Within PET-MAD-S 1.6 (machine-learned potential), ordered Sn0.25Ge0.375Si0.375 [Cmm2, no. 35] (remark: without LO-TO splitting) is found to have a highest-frequency Γ mode without LO–TO splitting of 430 cm^-1.

MgZr2Rh [P4mm, no. 99] (3 GPa) was studied in MACE-MPA-0 (machine-learned potential), where its lowest zone-center optical phonon frequency (negative if imaginary) equals 114.9 cm^-1.

Sr2TaNbO7 [Cm, no. 8] (under biaxial strain of -1.5% in the (001) plane) was studied in SevenNet-l3i5 (machine-learned potential), where its average volume per atom equals 18.2 Å³ per atom.

BeHgGeS4 [I-4, no. 82] was studied in SevenNet-0 (machine-learned potential), where its single-crystal elastic constant C44 equals 27.20 GPa, its isotropic Poisson ratio (VRH) equals 0.295, its polycrystalline longitudinal elastic wave velocity v_l equals 3.870 km/s, its isotropic aggregate V_S equals 2.086 km/s and its Θ_D (elastic) equals 248.8 K.

Ba3Cr2S6 [I4/mmm, no. 139] was studied in PBEsol+SOC, where its total magnetic moment per atom equals 0.55 μB per atom.

BaPbGe2O6 [Fm-3m, no. 225] was studied in DFT-HSE06, where its calculated E_gap equals 0.84 eV.

Within r²SCAN+D3(BJ), B2Ga2Al3As7 [R3m] is found to have an average volume per atom of 20.0 Å³ per atom.

Within DFT-r2SCAN, HfZrNb2Ge2 [I4mm] is found to have an average volume per atom of 18.4 Å³ per atom.

Within DFT-HSE06, GaAl3N3As [P3m1, no. 156] is found to have a DOS near E_F (about ±0.2 eV) of 0.050 states/eV per atom.

As measured, Sr2AlTaO6 (double perovskite, Fm-3m) at ambient pressure has a = 7.791 Å. Within DFT-HSE06, double perovskite Sr2AlTaO6 (4 GPa) is found to have an a-axis lattice constant of 7.732 angstrom, a density of 6.885 g/cm³, an average nearest-neighbor distance of 2.072 angstrom, a minimum distance from Al to its nearest neighbors of 1.898 angstrom, a first-shell Al bond distance (max.) of 1.898 angstrom and a dilatation ΔV/V of -2.014 %.

Cd2Hg2SSe2Te [Amm2, no. 38] was studied in DFT-PBEsol (remark: without LO-TO splitting), where its highest-frequency Γ mode without LO–TO splitting equals 252 cm^-1.

Within r²SCAN+D3(BJ), TiSSe [Pmn21] is found to have a lowest zone-center optical phonon frequency (negative if imaginary) of 21.25 cm^-1.

Lu3ScS8 [P1] (on the lattice of YLu3S8) was studied in AM05, where its calculated E_gap equals 1.68 eV.

In experiments on NaS (R-3m), the volume is 26.23 Å³/atom (diffraction). Within DFT-r2SCAN, NaS [P-1, no. 2] is found to have an average volume per atom of 24.3 Å³ per atom.

Within TM, RbCsIn2Se4 [P-6m2, no. 187] is found to have an average volume per atom of 29.1 Å³ per atom.

Within r²SCAN+rVV10, NiCu3Al4 [P4/mmm, no. 123] is found to have a DOS near E_F (about ±0.2 eV) of 0.214 states/eV per atom.